Computed values

Calculations on NiIrCo2 (F222) with HISS (remark: doubtful: the cell isn't fully relaxed) yield a D(E) averaged from about 0.4 eV below to about 0.4 eV above EF of 0.350 states/eV per atom, a spin polarization P close to the Fermi level of -44.20 % and a largest atomic spin magnetic moment of 2.445 μ_B.

With SevenNet-l3i5 (machine-learned potential), we obtain for CrCdAlF6 (P312) (remark: doubtful: it relaxed to a cell whose proportions differ from the given one's by over 8%) a C11 of 80.53 GPa, a C12 of 105.9 GPa, a C13 of 66.93 GPa, a C33 of 96.31 GPa and a C44 of -305.7 GPa.

With r²SCAN, we obtain for radium lanthanum molybdenum oxide (Ra₂LaMoO₆) (Fm-3m, no. 225) (-1.5% biaxial strain in the (001) plane) a density of 8.081 g/cm3, an average nearest-neighbour interatomic distance of 2.210 Å, a shortest O nearest-neighbour distance of 1.947 Å, a d_max from O to its first coordination shell of 1.980 Å and an out-of-plane strain ε⊥ for the (001) orientation of 0.912 %.

When unstrained ReO3 (Pm-3m) is measured, the volume is 13.02 Å³/atom (diffraction). Calculations on cubic ReO₃ (+0.5% uniaxial strain along [111]) with MS-B86bl yield an average volume per atom of 13.5 Å^3/atom.

Calculations on ordered Mg₂In₀.₅Ga₀.₅PN₄ (Pm, no. 6) with r²SCAN (remark: doubtful) yield a direction-averaged hole mass mh (harmonic mean) of 1.714 m0.

Calculations on CoIrGe2 (Pmn21) with MS-PBEl yield a D(E) averaged from about 0.2 eV below to about 0.2 eV above EF of 0.686 states/eV per atom.

Calculations on lithium bismuth sulfide (Li₃BiS₄) (I-42m, no. 121) with TM yield a direction-averaged hole mass mh (harmonic mean) of 0.668 m0.

With r2SCAN+rVV10, we obtain for the Mg-Ag-Sn compound MgAgSn₂ (P4/mmm, no. 123) (remark: doubtful: it includes the strain energy of another functional's geometry) a formation energy per atom of 0.01 eV atom⁻¹.

Calculations on Nb6CN5 (P-31m) with LDA yield a formation energy per atom of -1.43 eV atom⁻¹.

Calculations on VGe₃S₈ (Immm, no. 71) with r²SCAN (remark: not the ground state; doubtful) yield an avg. distance from Ge to its 6 NNs of 2.418 Å.

With PBEsol, we obtain for cobalt zirconium tantalum silicide (Co₄ZrTaSi₄) (Cmmm, no. 65) (+0.8% biaxial strain in the (001) plane) a lowest optical phonon frequency at Γ (imaginary shown as negative) of 103.7 cm⁻¹.

In experiments on unstrained BaSb2O6 (P-31m), the volume is 15.59 Å³/atom (294 K, diffraction). Calculations on BaSb₂O₆ (P4/mmm, no. 123) (-1% biaxial strain in the (001) plane) with HSE06 yield an average volume per atom of 13.6 Å^3/atom.

Calculations on NbWGe2Si2 (Cmmm) with LAK yield a formation energy per atom of -0.10 eV atom⁻¹.

Calculations on ordered Ga₀.₇₅Al₀.₂₅P₀.₂₅As₀.₇₅ (P3m1, no. 156) (+2% biaxial strain in the (0001) plane, other dimensions held) with r²SCAN yield a lowest optical phonon frequency at Γ (imaginary shown as negative) of 53.58 cm⁻¹.

Experiment gives V2AlC (P63/mmc) a formation enthalpy of -188 kJ/mol (give or take 0.037, at 298 K, from a reaction's equilibrium temperature). With HSE06, we obtain for vanadium aluminum carbide (V₂AlC) (R3m, no. 160) (remark: doubtful: it includes the strain energy of another functional's geometry) a formation energy per atom of -0.63 eV atom⁻¹.

Calculations on ordered Ga₀.₅Al₀.₅N (R3m, no. 160) (+3.6% biaxial strain in the (0001) plane, other dimensions held) with HSE06 yield a calculated direct gap Eg,dir of 3.379 eV.